| formula | space group | system | method | remark | result | observed |
|---|---|---|---|---|---|---|
| MoN4Zn3 | Pmn2_1 | substitutional gallium on the zinc site (GaZn) (site 2 of 2), site fraction 1/12 | HSE | doubtful: a hybrid seldom loses a moment, so this one has probably kept a false state from its start | calculated maximum gap around the Fermi energy 3.151 eV; calculated occupied-unoccupied gap 0.000 eV; total spin moment ms of the cell 0.000 μ_B; maximum spin magnetic moment on a single atom 0.000 μ_B | - |
| ordered Cs0.5Rb0.5S | Imm2 | substitutional selenium on the sulfur site (SeS), 12.5% Se-doped | PBEsol+D3 | - | calculated maximum gap around the Fermi energy 1.595 eV; calculated occupied-unoccupied gap 1.595 eV | - |
| Ag2Br2HgI2 | P2 | neutral interstitial mercury (Hg_i), supercell size: 28 atoms | evGW0@r2SCAN | doubtful | calculated maximum gap around the Fermi energy 2.017 eV | - |
| Ba2IrNiO6 | Fm-3m | substitutional copper on the nickel site (CuNi), site fraction 1/4 | HSE12 | - | calculated maximum gap around the Fermi energy 0.713 eV; calculated occupied-unoccupied gap 0.000 eV; total spin moment ms of the cell 19 μ_B; maximum spin magnetic moment on a single atom 1.780 μ_B | - |
| Ca2Ta2O7 | Fd-3m | Re substituting for Ca, 1 in 8 | HISS | - | calculated maximum gap around the Fermi energy 2.106 eV; calculated occupied-unoccupied gap 2.106 eV; total spin moment ms of the cell 5 μ_B; maximum spin magnetic moment on a single atom 2.818 μ_B | - |
| ordered In0.625Al0.375As | Cm | - | MS1 | - | calculated maximum gap around the Fermi energy 0.716 eV; calculated occupied-unoccupied gap 0.716 eV | - |
| Ga3SSeTe | - | two-dimensional structure | HISS | - | calculated maximum gap around the Fermi energy 2.596 eV; calculated occupied-unoccupied gap 2.596 eV | - |
| wurtz-stannite Cu2HgS4Si | - | substitutional tin on the mercury site (SnHg), site fraction 1/4 | HSE | - | calculated maximum gap around the Fermi energy 1.675 eV; calculated occupied-unoccupied gap 1.675 eV | - |
| La4MnOSe6 | P6_3mc | substitutional strontium on the lanthanum site (SrLa) (site 1 of 2), site fraction 1/8 | MN15 | - | calculated maximum gap around the Fermi energy 2.367 eV; total spin moment ms of the cell 9 μ_B; maximum spin magnetic moment on a single atom 4.450 μ_B | - |
| Ge3Si13 | Pmm2 | - | HSE | - | calculated maximum gap around the Fermi energy 1.007 eV; calculated occupied-unoccupied gap 1.007 eV | - |
| CdGeO4Zn | Cm | - | GGA-PBEsol | - | calculated maximum gap around the Fermi energy 0.497 eV; calculated occupied-unoccupied gap 0.497 eV | - |
| LiAgSO4 | I-4 | Hg substituting for Ag, 1 in 5 | HSE | - | calculated maximum gap around the Fermi energy 2.113 eV; calculated occupied-unoccupied gap 1.436 eV; total spin moment ms of the cell 1 μ_B; maximum spin magnetic moment on a single atom 0.491 μ_B | - |
| AgF2H | R-3m | neutral hydrogen monovacancy (VH), supercell size: 32 atoms | r²SCAN | - | calculated maximum gap around the Fermi energy 1.835 eV; calculated occupied-unoccupied gap 0.000 eV | - |
| Ca3O4Zn | Pmn2_1 | - | DD-r2SCANH | - | calculated maximum gap around the Fermi energy 5.335 eV; calculated occupied-unoccupied gap 5.335 eV | - |
| Pt2S10Sn3 | P-3m1 | neutral tin antisite on the platinum site (SnPt), supercell size: 45 atoms | rev-vdW-DF2 | - | calculated maximum gap around the Fermi energy 0.406 eV; calculated occupied-unoccupied gap 0.406 eV | - |
| ZnTe | F-43m | Ir substituting for Zn, 1 in 16 | HSE | - | calculated maximum gap around the Fermi energy 1.112 eV; calculated occupied-unoccupied gap 1.112 eV; total spin moment ms of the cell 3 μ_B; maximum spin magnetic moment on a single atom 1.566 μ_B | undoped ZnTe (F-43m): band gap = 2.26 eV (bulk) |
| AlIn6N8Sc | C2/m | neutral nitrogen monovacancy (VN) (site 3 of 4), supercell size: 32 atoms | GGA-PBEsol | - | calculated maximum gap around the Fermi energy 0.471 eV; calculated occupied-unoccupied gap 0.000 eV | - |
| KAuCdSe2 | P-1 | Sr substituting for K, 1 in 6 | GGA-PBEsol | - | calculated maximum gap around the Fermi energy 1.240 eV; calculated occupied-unoccupied gap 0.000 eV | - |
| Ag2S | Cmcm | Pb substituting for Ag (6-fold site), 1 in 16 | optB86b-vdW | - | calculated maximum gap around the Fermi energy 0.419 eV; calculated occupied-unoccupied gap 0.000 eV | undoped Ag2S (P21/c): band gap = 1.1 eV (approximate value) |
| Cd3Se3TeZn | R3m | neutral selenium antisite on the tellurium site (SeTe), supercell size: 32 atoms | sX-LDA | - | calculated maximum gap around the Fermi energy 1.209 eV; calculated occupied-unoccupied gap 1.209 eV | - |
| As4In7P3 | R3 | substitutional germanium on the arsenic site (GeAs) (site 2 of 2), site fraction 1/8 | HSE | - | calculated maximum gap around the Fermi energy 0.566 eV; calculated occupied-unoccupied gap 0.000 eV | - |
| orthorhombic AgCNS | Pnnm | Pb substituting for Ag, 1 in 8 | HSE12s | - | calculated maximum gap around the Fermi energy 2.484 eV; calculated occupied-unoccupied gap 1.049 eV; total spin moment ms of the cell 1 μ_B; maximum spin magnetic moment on a single atom 0.165 μ_B | AgCNS (C2/c): band gap = 3.4 eV (powder, nanostructure, diffuse reflectance) |
| InGaAsSb | P1 | - | LC-ωPBE+SOC | - | calculated maximum gap around the Fermi energy 3.946 eV; calculated occupied-unoccupied gap 3.946 eV | - |
| BBe2F2FrO3 | R32 | - | r2SCANh | - | calculated maximum gap around the Fermi energy 7.034 eV; calculated occupied-unoccupied gap 7.034 eV | - |